## PtCuSn2 (space group P-3m1)
LDA results
unit cell dimension a: 4.084 Å
length of lattice vector c: 5.198 Å
crystal density: 10.97 g/cm3
mean nearest-neighbour (NN) spacing: 2.640 Å
minimum nearest-neighbour distance: 2.599 Å

## InBSb2 (space group P-4m2), Zn substituting for In, 12.5% Zn
PBEsol results
unit cell dimension a: 4.019 Å
length of lattice vector c: 6.176 Å
average bond length at the dopant site (4 nearest neighbors): 2.591 Å
relative change in volume per atom: -1.852 %

## Fe2ZrSi2 (space group I4/mmm)
PBEsol results
unit cell dimension a: 3.807 Å
length of lattice vector c: 9.317 Å
crystal density: 6.371 g/cm3
mean nearest-neighbour (NN) spacing: 2.366 Å
minimum nearest-neighbour distance: 2.222 Å

## ordered W0.5Mo0.5Se2 (space group C2/m)
PBE+D3(BJ) results
unit cell dimension a: 26.14 Å
lattice constant b: 3.279 Å
length of lattice vector c: 5.680 Å
crystal density: 8.327 g/cm3
mean nearest-neighbour (NN) spacing: 2.529 Å
angle between the a and c axes of the conventional cell: 102.5 degrees

## MoSTe (space group Cm), Bi on the Mo site (Bi_Mo) (next to 1 S and 5 Te), dopant: Bi, 12.5%
r2SCAN+D3(BJ) results
unit cell dimension a: 28.08 Å
lattice constant b: 3.342 Å
length of lattice vector c: 5.906 Å
average bond length at the dopant site (6 nearest neighbors): 2.920 Å
relative change in volume per atom: 4.051 %

## In2GaAlN4 (space group I-4)
PBE results
unit cell dimension a: 4.778 Å
length of lattice vector c: 9.366 Å

## K2BiSbO6 (space group P4/mmm)
PBE results
unit cell dimension a: 4.168 Å
length of lattice vector c: 8.367 Å
crystal density: 5.769 g/cm3
mean nearest-neighbour (NN) spacing: 2.216 Å
mean interatomic distance between bismuth and its 6 nearest neighbouring atoms: 2.127 Å

## Mg2Cd (space group Cmcm), Pb substituting for Mg (next to 6 Cd and 6 Mg), 1 in 24
PBE results
unit cell dimension a: 3.257 Å
lattice constant b: 16.12 Å
length of lattice vector c: 5.075 Å
average bond length at the dopant site (12 nearest neighbors): 3.237 Å
relative change in volume per atom: 1.754 %

## BiSbTe3 (space group R3m)
PBE+D3(BJ) results
unit cell dimension a: 4.330 Å
length of lattice vector c: 30.04 Å
crystal density: 7.287 g/cm3
mean nearest-neighbour (NN) spacing: 3.063 Å
mean layer spacing: 10.01 Å

## K2PtC2, (11-20) slab, ca. 10 Å thick, in the ordered crystal's own setting
PBEsol results
unit cell dimension a: 5.181 Å
lattice constant b: 8.808 Å
mean nearest-neighbour (NN) spacing: 2.023 Å
thickness d from the bottommost to the topmost atom: 7.668 Å

## ZrGeSb (space group P4/nmm)
PBEsol results
unit cell dimension a: 3.782 Å
length of lattice vector c: 8.595 Å

## CuInSn2O6 (space group R3)
r2SCAN results
unit cell dimension a: 5.405 Å
length of lattice vector c: 14.73 Å
crystal density: 6.840 g/cm3
mean nearest-neighbour (NN) spacing: 2.047 Å
mean interatomic distance between tin and its 6 nearest neighbouring atoms: 2.089 Å

## CaIn (space group I4/mmm)
PBEsol results
unit cell dimension a: 7.251 Å
length of lattice vector c: 8.308 Å
crystal density: 4.710 g/cm3
mean nearest-neighbour (NN) spacing: 3.246 Å
minimum nearest-neighbour distance: 3.185 Å

## PtCdPb (space group F-43m)
PBEsol results
unit cell dimension a: 6.509 Å
crystal density: 12.39 g/cm3
mean nearest-neighbour (NN) spacing: 2.819 Å
minimum nearest-neighbour distance: 2.819 Å

## MgCd2Zn2S5 (space group R3m), Te substituting for S (site 2 of 5), 1 in 20
r2SCAN results
unit cell dimension a: 4.002 Å
length of lattice vector c: 49.54 Å
average bond length at the dopant site (4 nearest neighbors): 2.636 Å
relative change in volume per atom: 2.047 %

## Ge5C (space group P-62m), As on the C site (As_C), dopant: As, 25%
PBE results
unit cell dimension a: 6.728 Å
length of lattice vector c: 6.291 Å
avg. dopant–NN distance: 2.022 Å
relative change in volume per atom: 6.834 %

## Mg2Cd2ZnHgTe6 (space group C2), Bi on the Cd site (Bi_Cd) (site 1 of 2), on 1 of 6 sublattice sites
r2SCAN results
unit cell dimension a: 6.491 Å
lattice constant b: 19.43 Å
length of lattice vector c: 6.531 Å
average bond length at the dopant site (4 nearest neighbors): 3.049 Å
relative change in volume per atom: 2.205 %

## Al2SbAs (space group P4mm)
PBE+D3(BJ) results
unit cell dimension a: 4.115 Å
length of lattice vector c: 5.474 Å
crystal density: 4.489 g/cm3
mean nearest-neighbour (NN) spacing: 2.613 Å
mean layer spacing: 5.474 Å

## TiSnS3Se (space group P3m1), Sb on the Sn site (Sb_Sn), on 1 of 4 sublattice sites
PBE+D3(BJ) results
unit cell dimension a: 3.578 Å
length of lattice vector c: 11.53 Å
average bond length at the dopant site (6 nearest neighbors): 2.636 Å
relative change in volume per atom: -0.193 %

## PbI2 (space group P63mc)
PBE+D3(BJ) results
unit cell dimension a: 4.548 Å
length of lattice vector c: 27.86 Å
experimental value: c = 13.958 Å (4-layer polytype)

## β-Si3N4 (space group P63/m), O substituting for N (site 1 of 2), 1 in 16
PBEsol results
remark: doubtful
unit cell dimension a: 7.620 Å
length of lattice vector c: 2.941 Å

## ScIn3O6 (space group R3)
PBEsol results
unit cell dimension a: 5.464 Å
length of lattice vector c: 14.50 Å
crystal density: 6.449 g/cm3
mean nearest-neighbour (NN) spacing: 2.104 Å
mean interatomic distance between indium and its 6 nearest neighbouring atoms: 2.197 Å

## TiSiC2 (space group P3m1)
PBE results
unit cell dimension a: 3.201 Å
length of lattice vector c: 10.65 Å
crystal density: 3.513 g/cm3
mean nearest-neighbour (NN) spacing: 1.947 Å
minimum nearest-neighbour distance: 1.899 Å

## ordered In0.75Ga0.25Se0.5S0.5 (space group P3m1)
PBE+D3(BJ) results
unit cell dimension a: 3.881 Å
length of lattice vector c: 16.22 Å